1. Na2ZnSiSe4 (I-42m): r2SCAN m*_DOS,e 0.42 m_0, lightest principal electron mass 0.38 m_0, maximum directional electron effective mass 0.46 m_0, energy separation to the next conduction band at the CBM 1.83 eV, hole DOS mass 1.40 m_0, minimum eigenvalue of the hole effective-mass tensor 0.74 m_0
2. cesium tetrabromopalladate(II) (P4/mmm): r²SCAN+rVV10 V_zz(Br) 37.45 10²¹ V/m², field-gradient asymmetry (V_xx − V_yy)/V_zz at the Br nucleus 0.20, nuclear quadrupole resonance frequency of ⁷⁹Br 140.65 MHz, quadrupole coupling constant (QCC) of bromine-79 279.53 MHz
3. rubidium peroxide (P-62m): r²SCAN+rVV10 magnetization M 0.00 μB per atom
4. Li2CoIO6 (P-1): r²SCAN+U formation energy per atom -1.18 eV/atom
5. W2B7 (P-3m1): r2SCAN TD-DFT reflectivity R at λ = 58.4 nm 48.0 %, TD-DFT reflectivity R at λ = 30.4 nm 0.63 %, absorption length at 58.4 nm (TDDFT) 6.4 nm, absorption length at 30.4 nm (TDDFT) 26.7 nm
6. RbLaCd3Se5 (P3m1): DD-r²SCANH with spin-orbit coupling energy by which the lowest direct gap exceeds the band gap with the DD-r2SCANH functional 0.00 eV
7. ZrCuGe(210) surface (Pnma): r2SCAN vacuum work function 4.25 eV
8. Ta5Se2 (I4/mmm): vdW-DF3-opt2 mass density 13.50 g cm⁻³, energy above the convex hull of competing phases 2 meV/atom, total density of states (TDOS) at E_F 0.65 per eV per atom
9. B19 WIr: phonons alone in r²SCAN, at 300 K electron MFP at 300 K from r²SCAN 7.8 nm
10. Li3Tl7 (P63mc): a learned potential, at 300 K with vibrations, on a structure that the potential relaxed and DFT didn't finite-temperature volume V at 300 K (MLIP, vibrations included) 24.25 Å3/atom
11. NaNi2Ge2 (I4/mmm): PBE magnetization M 0.00 μB per atom
12. AcTeSe (P4bm): r²SCAN+rVV10, for the best-conducting or the mean polarisation (remark: above a zero of ε1 at 0.25 eV that is too damped to count) ħω_p of the lowest plasmon (most conductive polarisation or polarisation average) 2.40 eV
13. Ca3AsCl3 (Pm-3m): rev-vdW-DF2 atomic volume 26.6 Å3/atom
14. SrSiH (R-3m): isotropic Eliashberg theory in r²SCAN r2SCAN superconducting transition temperature from isotropic Eliashberg theory 0.3 K
15. RbSrAu2Sb2 (P-3m1): r2SCAN intrinsic resistivity at 300 K 20.5 uOhm cm
16. zinc tetracyanonickelate (P42/mcm): HSE06 calculated electronic band gap 5.28 eV
17. CaPtP (P63/mmc): r2SCAN atomic volume 19.9 Å3/atom
18. calcium magnesium silicide (Pnma): G0W0 with spin-orbit coupling calculated electronic band gap 0.49 eV; vs experiment: band gap 0.26 eV (photoemission)
19. Ti2GeO6 (C2/m): r2SCAN mass density 4.63 g cm⁻³, energy above the convex hull of competing phases 44 meV/atom, atomization energy per atom 6.15 eV/atom
20. Ag2ZnP2O7 (P42/mnm): r²SCAN with independent particles and HSE06's gap, at long wavelengths long-wavelength birefringence in the independent-particle approximation 0.013, long-wavelength refractive index (IPA) 1.71
21. LiBi2NbO6 (R3): r²SCAN, static, by perturbation theory static Kurtz–Perry effective NLO coefficient d_KP 8.01 pm/V, largest zero-frequency second-harmonic coefficient d for co-polarized fields 10.03 pm/V
22. K4MgMoN4 (I222), gap: HSE06, wavelength: 589, thickness: 500: PBEsol with independent particles and HSE06's gap, at long wavelengths long-wavelength refractive index (IPA) 2.12, long-wavelength birefringence in the independent-particle approximation 0.213
23. CdIn2P3H3Se (Cmc21): r2SCAN atomic volume 21.8 Å3/atom
24. LuPt (Cmcm): PBEsol formation energy per atom -1.23 eV/atom; vs experiment: LuPt (Pnma): formation enthalpy -236.8 kJ/mol (298 K, high temperature calorimetry)